Simulation summary

| Crystal | Space group | System | Functional | Remark | Result | experiment |
|---|---|---|---|---|---|---|
| rhombohedral Y$_3$O$_3$SCl | R$\bar{3}$m | - | r2SCAN meta-GGA | - | mean atomic volume 17.8 Å³/atom | - |
| ZrAgAu | Cmcm | - | r²SCAN+rVV10 | the magnetic order is undecided | site magnetic moment (max.) 0.21 μ_B; saturation magnetization 0.08 T; abs(P(E$_F$)) 28 %; energy change from FM to the most stable non-FM ordering -1 meV per magnetic atom | - |
| MoC on the HfO$_2$/SiO$_2$ bilayer dielectric (2.2 nm/1 nm) with 4 titanium atom(s) at the contact plane and 2 scandium atom(s) at the cap plane | - | - | DFT (PBE) | - | interface separation work (W$_{sep}$) 5.54 J/m2 | - |
| hexagonal strontium nickelate | P6$_3$/mmc | - | r²SCAN+U | - | theoretical density 5.44 g cm⁻³; E$_{compound}$ − E$_{competing}$ phases 17 meV per atom | - |
| monoclinic sodium barium lanthanum oxide Na$_3$BaLaO$_4$ | P2$_1$/m | - | r2SCAN meta-GGA | - | mean atomic volume 17.2 Å³/atom | - |
| tetragonal cesium lithium iridium boride CsLiIr$_4$B$_4$ | P4/mmm | - | DFT (PBE) | - | enthalpy of formation -0.27 eV/atom | - |
| Cs3LuAs2 | Ibam | - | r2SCAN meta-GGA | - | enthalpy of formation -0.86 eV/atom | - |
| Ba2ErCu3 | P3m1 | - | DFT (PBEsol) | - | enthalpy of formation -0.05 eV/atom | - |
| SiO2: α-quartz with 2 N and 1 O added, structure a26502 | - | - | PBEsol | - | E − E$_{start}$ -1.37 eV | - |
| tetragonal yttrium tin iodide YSnI | P4/nmm | - | r²SCAN+rVV10 | - | enthalpy of formation -1.07 eV/atom | - |
| (0001)-oriented trigonal zirconium copper phosphide ZrCu$_2$P$_2$ surface | P$\bar{3}$m1 | - | r²SCAN+rVV10 | - | electron work function 4.57 eV | - |
| L12 VRh$_3$ | - | - | r²SCAN+rVV10 | - | computed band gap 0.00 eV | - |
| NV (charge state −1) in diamond with a C-13 isotope fraction of 1.1% under an applied strain of (−2, +2, +2)% | - | - | PBE (216 sites) and PyCCE | - | a$_{iso}$(¹³C) at C1 128 MHz; expected number of nuclear memories per defect 0.396; inhomogeneous dephasing time T$_2$* 1.65 µs | - |
| Zn3S2F2 | I-4m2 | - | HSE06 hybrid DFT | - | computed lowest direct bandgap 3.80 eV | - |
| GaAs, doped with 10^16 cm⁻³ Cd, grown at 850 °C with anion share 0.45 | - | - | r²SCAN | an upper limit | log10 of the number of compensating elementary charges per cm³ 12 | - |
| marcasite ferrous disulfide | Pnnm | - | r2SCAN meta-GGA | - | magnetic moment per atom 0.00 μ_B/atom | - |
| Sc2O2S | P-3m1 | (01-11) surface | r²SCAN+rVV10 | - | ionisation energy 5.55 eV | - |
| tetragonal lanthanum manganese silicide LaMnSi | P4/nmm | - | r2SCAN meta-GGA | - | site magnetic moment (max.) 3.64 μ_B; energy change from FM to the most stable non-FM ordering -146 meV per magnetic atom | ordered moment = 3.27 μB (powder, for Mn, 1.4 K, neutron diffraction) |
| LiCrGeO4 | Imma | - | r²SCAN+U | - | site magnetic moment (max.) 2.43 μ_B; saturation magnetization 0.00 T; energy change from FM to the most stable non-FM ordering -12 meV per magnetic atom | - |
| trigonal Mg$_3$Si$_2$O$_5$(OH)$_4$ | P31m | - | r2SCAN meta-GGA | - | mean atomic volume 9.9 Å³/atom | volume = 9.94 Å³/atom (diffraction) |
| ZrPt5Ga2 | I4/mmm | - | r2SCAN meta-GGA | - | computed band gap 0.00 eV | - |
| α-ditantalum carbide | - | - | r2SCAN meta-GGA | - | computed band gap 0.00 eV | band gap = 0 eV (a metal, no gap) |
| Bi2CdS4 | C2/m | - | r²SCAN+rVV10 | - | enthalpy of formation -0.53 eV/atom | - |
| YFe2B2 | I4/mmm | no spin | r2SCAN meta-GGA | - | theoretical density 6.05 g cm⁻³; cohesive energy 5.43 eV/atom; Fermi-level density of states 1.225 per eV per atom | - |